According to GGA-PBEsol, W2O3S3 (Cmmm) (remark: without LO-TO splitting) has a highest Γ-point phonon frequency of 731 cm-1.
According to GGA-PBE, Cu2ScAlO4 (C2/m, monoclinic) (remark: without LO-TO splitting) has a highest Γ-point phonon frequency of 694 cm-1.
At the SevenNet-l3i5+D3(BJ) (machine-learned potential) level, InGaTe2 (R3m) (remark: without LO-TO splitting) shows a highest Γ-point phonon frequency of 228 cm-1.
According to DFT-LDA, rutile SnO2 (remark: without LO-TO splitting) has a highest Γ-point phonon frequency of 748 cm-1. Measurements on it find a highest zone-centre phonon of 779.5 cm⁻¹ (rutile, powder, 80 K, Raman spectroscopy).
According to GGA-PBE, CuPt-type InGaAs2 (+4.5% isotropic strain within the (0001) plane) (remark: without LO-TO splitting) has a highest Γ-point phonon frequency of 234 cm-1.
According to GGA-PBE, GeSiO4 (Cmmm, orthorhombic) (sheared by +1.12% between the [001] and [100] axes) (remark: without LO-TO splitting) has a highest Γ-point phonon frequency of 852 cm-1.
At the MACE-MPA-0 (machine-learned potential) level, NaCu3O2 (R-3m, rhombohedral) (remark: without LO-TO splitting) shows a highest Γ-point phonon frequency of 629 cm-1.
According to PET-OMAD-S (machine-learned potential), zinc-blende GaP (F-43m) (+2% biaxial strain in the (110) plane) (remark: without LO-TO splitting) has a highest Γ-point phonon frequency of 339 cm-1. In the lab, unstrained GaP (zinc blende, F-43m) shows a highest zone-centre phonon of 367.3 cm⁻¹ (300 K, Raman scattering).
At the MACE-MPA-0 (machine-learned potential) level, a sheet of HfSSe (+0.8% uniaxial strain along a shortest lattice vector) (remark: without LO-TO splitting) shows a highest Γ-point phonon frequency of 289 cm-1.
According to MACE-MPA-0 (machine-learned potential), MgCu5O6 (P3m1, trigonal) (remark: without LO-TO splitting) has a highest Γ-point phonon frequency of 540 cm-1.
According to vdW-DF-C09, SrPbH4 (P4/nmm, tetragonal) (remark: without LO-TO splitting) has a highest Γ-point phonon frequency of 1201 cm-1.
According to PET-OMat-S (machine-learned potential), AgCu2Al (F-43m, cubic) (remark: without LO-TO splitting) has a highest Γ-point phonon frequency of 248 cm-1.